First-principles data

## HfAl3C3Si (R3m)
r2SCAN results
ρ: 5.491 g/cm3
mean nearest-neighbour distance: 2.190 Å
cell parameter a: 3.160 Å
lattice parameter c: 33.94 Å
average distance from the Al site to its first coordination shell: 2.117 Å

## RuPt2CoGe2 (P-6m2)
PBEsol results
ρ: 14.00 g/cm3
mean nearest-neighbour distance: 2.499 Å
cell parameter a: 4.184 Å
lattice parameter c: 5.441 Å
Ru-site bond length averaged over the 3 nearest neighbours: 2.415 Å

## Sn₂WS₃Te₂Se (#8)
rev-vdW-DF2 results
ρ: 6.158 g/cm3
mean nearest-neighbour distance: 2.595 Å
cell parameter a: 13.84 Å
lattice parameter b: 3.511 Å
lattice parameter c: 9.696 Å
β (conventional cell): 102.9 degrees

## ordered CdS₀.₄Se₀.₆ (#139)
r2SCAN results
ρ: 6.501 g/cm3
mean nearest-neighbour distance: 2.736 Å
cell parameter a: 3.970 Å
lattice parameter c: 27.98 Å
Cd-site bond length averaged over the 6 nearest neighbours: 2.804 Å

## tantalum nickel silicide Ta₂NiSi₂ (#127)
r2SCAN results
ρ: 11.17 g/cm3
mean nearest-neighbour distance: 2.414 Å
cell parameter a: 6.150 Å
lattice parameter c: 3.747 Å
Ni-site bond length averaged over the 4 nearest neighbours: 2.401 Å

## Ca2SSe (I-42d)
PBEsol results
ρ: 2.458 g/cm3
mean nearest-neighbour distance: 2.730 Å
cell parameter a: 6.395 Å
lattice parameter c: 12.63 Å
Ca-site bond length averaged over the 4 nearest neighbours: 2.759 Å

## Ag₇Ga intermetallic (#69)
r2SCAN results
ρ: 10.02 g/cm3
mean nearest-neighbour distance: 2.856 Å
cell parameter a: 5.794 Å
lattice parameter b: 8.175 Å
lattice parameter c: 11.54 Å
Ga-site bond length averaged over the 12 nearest neighbours: 2.879 Å

## CdPbSSe (R3m)
PBEsol results
ρ: 7.487 g/cm3
mean nearest-neighbour distance: 2.815 Å
cell parameter a: 4.076 Å
lattice parameter c: 19.92 Å
Cd-site bond length averaged over the 6 nearest neighbours: 2.784 Å

## ordered ZnGeP₀.₅As₁.₅ (#42)
r2SCAN results
ρ: 5.057 g/cm3
mean nearest-neighbour distance: 2.378 Å

## cesium niobium sulfide CsNbS₂ (#187)
HSE06 results
ρ: 5.431 g/cm3
mean nearest-neighbour distance: 2.728 Å
cell parameter a: 3.505 Å
lattice parameter c: 8.334 Å
Cs-site bond length averaged over the 14 nearest neighbours: 3.530 Å

## ReSrTeO₆ (#149)
PBEsol results
ρ: 6.249 g/cm3
mean nearest-neighbour distance: 2.020 Å
cell parameter a: 5.422 Å
lattice parameter c: 5.192 Å
Re-site bond length averaged over the 6 nearest neighbours: 1.935 Å

## CoAl₂ intermetallic (#225)
PBEsol results
ρ: 4.231 g/cm3
mean nearest-neighbour distance: 2.432 Å
cell parameter a: 5.617 Å
Co-site bond length averaged over the 8 nearest neighbours: 2.432 Å

## cesium magnesium tin selenide Cs₂MgSnSe₄ (#121)
PBEsol results
ρ: 4.700 g/cm3
mean nearest-neighbour distance: 2.806 Å
cell parameter a: 8.548 Å
lattice parameter c: 7.008 Å
Se-site bond length averaged over the 2 nearest neighbours: 2.601 Å

## lithium hexafluorotantalate (LiTaF₆) (#132)
PBEsol results
ρ: 5.112 g/cm3
mean nearest-neighbour distance: 1.937 Å
cell parameter a: 4.702 Å

## IrPd3Ni (Cm)
PBEsol results
ρ: 13.88 g/cm3
mean nearest-neighbour distance: 2.640 Å
cell parameter a: 8.456 Å
lattice parameter b: 3.787 Å
lattice parameter c: 5.997 Å
β (conventional cell): 134.7 degrees

## Ta₄NbV₃Fe₄ intermetallic (#10)
r2SCAN results
ρ: 11.71 g/cm3
mean nearest-neighbour distance: 2.528 Å
cell parameter a: 4.945 Å
lattice parameter b: 5.077 Å
lattice parameter c: 6.737 Å
β (conventional cell): 90.15 degrees

## InPdNiSrSi (#28)
r2SCAN results
ρ: 6.760 g/cm3
mean nearest-neighbour distance: 2.607 Å
cell parameter a: 6.133 Å
lattice parameter b: 10.32 Å
lattice parameter c: 6.143 Å
In-site bond length averaged over the 7 nearest neighbours: 2.886 Å

## Al₄ZnAs₄S (#160)
HSE06 results
ρ: 3.742 g/cm3
mean nearest-neighbour distance: 2.408 Å
cell parameter a: 3.994 Å
lattice parameter c: 48.68 Å
S-site bond length averaged over the 4 nearest neighbours: 2.412 Å

## CoIrAl₂Cu₂ intermetallic (#12)
PBEsol results
ρ: 9.620 g/cm3
mean nearest-neighbour distance: 2.451 Å
cell parameter a: 9.265 Å
lattice parameter b: 2.959 Å
lattice parameter c: 5.673 Å
β (conventional cell): 106.4 degrees

## IrCo intermetallic (#221)
r2SCAN results
remark: not the ground state
ρ: 15.86 g/cm3
mean nearest-neighbour distance: 2.575 Å
cell parameter a: 2.974 Å
Co-site bond length averaged over the 8 nearest neighbours: 2.575 Å

## Sb₄S₂TeSeCl₄ (#8)
HSE06+D3 results
ρ: 4.134 g/cm3
mean nearest-neighbour distance: 2.586 Å
cell parameter a: 25.86 Å
lattice parameter b: 3.882 Å
lattice parameter c: 7.536 Å
β (conventional cell): 107.2 degrees

## SnCd₄Se₂Te₃ (#166)
r2SCAN results
ρ: 6.840 g/cm3
mean nearest-neighbour distance: 2.976 Å
cell parameter a: 4.252 Å
lattice parameter c: 51.60 Å
Cd-site bond length averaged over the 6 nearest neighbours: 2.998 Å

## ordered CuI₀.₇₅Cl₀.₂₅ (#215), under biaxial strain of -0.5% in the (001) plane
r2SCAN results
ρ: 5.535 g/cm3
mean nearest-neighbour distance: 2.467 Å
minimum first-shell distance around Cl: 2.394 Å
longest Cl–neighbour distance in the first coordination sphere: 2.394 Å
lattice strain Δd/d_0 of the (001) planes: 0.787 %

## AtBr₂F (#36)
r2SCAN+D3(BJ) results
ρ: 5.549 g/cm3
mean nearest-neighbour distance: 2.393 Å
cell parameter a: 6.448 Å
lattice parameter b: 9.611 Å
lattice parameter c: 7.509 Å
average distance from the F site to its first coordination shell: 2.066 Å

## SrScAg₂Ga₂ intermetallic (#164)
r2SCAN results
ρ: 6.093 g/cm3
mean nearest-neighbour distance: 2.826 Å
cell parameter a: 4.543 Å
lattice parameter c: 7.438 Å
Ag-site bond length averaged over the 7 nearest neighbours: 2.807 Å

## silver gold sulfide AgAuS (#1), P1 configuration, 62% heteroatomic pairs
r2SCAN+D3(BJ) results
ρ: 8.267 g/cm3
mean nearest-neighbour distance: 2.326 Å
cell parameter a: 5.122 Å
lattice parameter b: 5.694 Å
lattice parameter c: 10.08 Å
observed: AgAuS (petrovskaite): density 9.44 g/cm³ (X-ray density)

## cubic scandium mononitride
PBEsol results
ρ: 4.377 g/cm3
mean nearest-neighbour distance: 2.236 Å
cell parameter a: 4.473 Å
Sc-site bond length averaged over the 6 nearest neighbours: 2.236 Å
observed: density 4.21 g/cm³ (cubic, theoretical (fully dense) density), a = 4.5 Å (rock salt)

## strontium aluminum tin oxide SrAl₂SnO₆ (#123)
r2SCAN results
ρ: 5.791 g/cm3
mean nearest-neighbour distance: 1.987 Å
cell parameter a: 3.736 Å
lattice parameter c: 7.320 Å
Sr-site bond length averaged over the 12 nearest neighbours: 2.721 Å

## MnB2 (P6/mmm)
PBEsol results
remark: not the ground state
ρ: 5.772 g/cm3
mean nearest-neighbour distance: 1.890 Å
cell parameter a: 2.971 Å
lattice parameter c: 2.881 Å
Mn-site bond length averaged over the 12 nearest neighbours: 2.240 Å
observed: density 5.3 g/cm³ (hexagonal, 298 K), a = 3.005, c = 3.038 Å (diffraction)

## copper tin carbide Cu₂SnC₂ (#44)
r2SCAN+rVV10 results
ρ: 6.309 g/cm3
mean nearest-neighbour distance: 1.948 Å
cell parameter a: 2.675 Å
lattice parameter b: 3.382 Å
lattice parameter c: 31.40 Å
average distance from the Cu site to its first coordination shell: 2.124 Å

## HgO (F-43m)
rev-vdW-DF2 results
remark: doubtful
ρ: 9.864 g/cm3
observed: HgO (montroydite, Pnma): density 11.21 g/cm³ (298 K, X-ray density)

## chromium molybdenum phosphide CrMoP₂ (#187), P6̄m2 configuration, 6% heteroatomic pairs
r2SCAN results
ρ: 6.526 g/cm3
mean nearest-neighbour distance: 2.375 Å
cell parameter a: 3.166 Å
lattice parameter c: 24.60 Å